Calculated properties

- Al3 Cd3 O1 S2 Sb3 (space group #8): HISS volume 25.2 Å³/atom
- In1 Ta3 (space group #123), +2.4% (100) biaxial strain: mBEEF volume 18.7 Å³/atom
- Cu2ZnSiS4 (copper zinc silicon sulfide) (space group #31): PET-MAD-S 1.6 (machine-learned potential) volume 17.9 Å³/atom; vs expt.: volume 18.26 Å³/atom (296 K, diffraction)
- Cr1 Ta4 (space group #166): MACE-MPA-0 (machine-learned potential) volume 16.7 Å³/atom
- InGa4P2As3 (space group R3m), at 3 GPa: GFN1-xTB (tight binding) volume 22.6 Å³/atom
- Ir3 Li3 Si2 Sn1 Ti3 (space group #44), +2.25% (100) biaxial strain: GGA-PBEsol volume 14.2 Å³/atom
- CdCN2 (cadmium cyanamide) (space group #166): PET-MAD-S 1.6 (machine-learned potential) volume 13.2 Å³/atom; vs expt.: volume 13.10 Å³/atom (diffraction)
- Al1 Mg1 (space group #221): r²SCAN volume 18.9 Å³/atom
- Zn2Ga2O5 (space group R3m), -3% biaxial strain in the (10-10) plane: HSE06 volume 10.7 Å³/atom
- Al4 Bi1 In2 P5 (space group #156): r²SCAN volume 23.9 Å³/atom
- Be1 Mg1 Te4 Zn2 (space group #160), -2.4% (10-10) biaxial strain: r²SCAN+D4 volume 27.2 Å³/atom
- Be1 Cd3 S3 Se1 (space group #156), at 1 GPa: r²SCAN volume 23.0 Å³/atom